Calculated properties

## YSiGe (P-6m2), ordered, space group P-6m2, 33% unlike pairs
PET-OMat-S (machine-learned potential) results
E_form: -0.5 eV per atom

## CdGe3C2 (P3m1)
r2SCAN results
mean atomic volume: 17 Å3/atom

## VNaN2 (Fd-3m)
r2SCAN results
remark: doubtful
m_h* (harmonic average over directions): 0.301 m0

## K2CsAsO4 (I-42m), uniaxially strained by -0.5% along [110]
r2SCAN results
remark: doubtful
m_h* (harmonic average over directions): 3.639 m0

## MgSnS2 (Pmm2)
MACE-MPA-0 (machine-learned potential) results
mean atomic volume: 22 Å3/atom

## Ge6Se5Te (C2/m), at 2 GPa
r2SCANh results
calculated band gap: 0.2 eV

## pentacene (P-1), at 0.5 GPa
r2SCAN+D4 results
mean atomic volume: 9 Å3/atom
expt.: C22H14 (P-1) at ambient pressure: volume 9.68 Å³/atom (293 K, diffraction)

## W2Zr3 (I4/mmm), uniaxially strained by +1.6% along [001]
r2SCAN results
mean atomic volume: 20 Å3/atom

## FeSc4 (I4/m)
PBEsol results
mean atomic volume: 20 Å3/atom

## PbFeBa2S6 (P4/mmm)
BLYP results
density of states N(E) averaged over approximately E_F ± 0.2 eV: 0.781 states/eV per atom
degree of spin polarisation around E_F: -1.47 %
largest atomic spin magnetic moment: 2.894 Bohr magnetons

## YLiBr4 (P2/m), uniaxially strained by +2% along [010]
HSE06+D3 results
calculated minimum direct band gap: 4.367 eV
strain energy per atom: 1.391 meV/atom
uniaxial stress σ (positive in tension): 0.737 GPa

## Ag2SnGeTe4 (Fmm2)
PBEsol results
lattice constant a: 8.637 angstrom
b: 10.18 angstrom
length of lattice vector c: 11.41 angstrom
mass density: 6.076 g/cc
average nearest-neighbor distance: 2.697 angstrom

## Fe3Si2 (R-3m), (0001) in-plane biaxial strain of -2.25%, no out-of-plane cell relaxation
PBEsol results
average nearest-neighbor distance: 2.344 angstrom
distance from silicon to the closest atom in its first coordination shell: 2.339 angstrom
maximum distance from Si to its first-shell neighbors: 2.439 angstrom

## ZrAl2BaO6 (P4/mmm), at 20 GPa
HSE06@PBE results
calculated band gap: 3.7 eV

## Sc4GeAsTe2 (P2/m)
r2SCAN results
lattice constant a: 6.929 angstrom
b: 4.000 angstrom
length of lattice vector c: 7.061 angstrom
mass density: 5.228 g/cc
average nearest-neighbor distance: 2.779 angstrom
∠(a, c) of the conventional cell: 109.0 °

## Rh12Mn2WCr (I4/mmm)
PBEsol results
magnetic moment: 0.4 μ_B/atom

## SnSiO3 (P2/c)
HSE06 results
calculated band gap: 3.4 eV

## Sb4GaAs5 (I-4)
PET-OMat-S (machine-learned potential) results
C11: 17.27 GPa
C12: 52.71 GPa
C13: 24.10 GPa
C33: 68.20 GPa
C44: 11.55 GPa

## Ni7CoB4 (Amm2), uniaxially strained by +2% along [001]
SOGGA results
density of states N(E) averaged over approximately E_F ± 0.4 eV: 0.741 states/eV per atom
degree of spin polarisation around E_F: -6.84 %
largest atomic spin magnetic moment: 0.471 Bohr magnetons

## C22I14 (C2/m)
r2SCAN+rVV10 results
calculated band gap: 1.1 eV

## Si4AsN3O2 (Cc), ordered, space group P1, 31% unlike pairs
HSE06 results
ΔE relative to the P1 ordered structure (54% unlike pairs): -62.49 meV/atom

## Ag3Mg2Ba (P4/mmm)
PBEsol results
B_0: 49 GPa

## VZrS2Se2 (P-3m1)
LDA results
degree of spin polarisation around E_F: 33.14 %
largest atomic spin magnetic moment: 0.935 Bohr magnetons

## Al4CuNi2 (I4/mmm)
PET-OMat-S (machine-learned potential) results
E_form: -0.2 eV per atom

## Li7Pt (Fm-3m), under biaxial strain of +2% in the (001) plane
LDA results
mean atomic volume: 15 Å3/atom

## HfZr2VN4 (Cm), +0.75% uniaxial strain along [100]
PBEsol results
maximum distance from N to its first-shell neighbors: 2.300 angstrom
mean strain normal to the load axis: -0.200 %

## C2N2Se (Pbca)
r2SCAN+D3(BJ) results
calculated band gap: 3.8 eV

## CdPb3Se4 (Amm2), at 1 GPa
HSE06 results
strong-absorption edge at α = 10 × 10⁴ cm⁻¹: 1.904 eV
power reflection coefficient at 589 nm: 46.69 %
589 nm refractive index: 5.113
193 nm refractive index: 1.142
absorption index k at 193 nm: 1.952

## Co4MoSc3 (P4/mmm)
SevenNet-0 (machine-learned potential) results
E_form: -0.3 eV per atom

## tin(II) telluride (P63/mmc), initial structure: wurtzite
PBEsol results
strong-absorption edge at α = 10 × 10⁴ cm⁻¹: 0.762 eV
power reflection coefficient at 589 nm: 50.22 %
589 nm refractive index: 3.375
absorption index k at 589 nm: 2.825
193 nm refractive index: 1.350
absorption index k at 193 nm: 1.918
expt.: SnTe (Fm-3m): refractive index 6.5

## MoRu2VN4 (P-3m1)
SCAN results
density of states N(E) averaged over approximately E_F ± 0.2 eV: 0.796 states/eV per atom

## AuRb2Cs3SbAs (R3m)
MS0 results
effective mass of electrons: 0.24 m0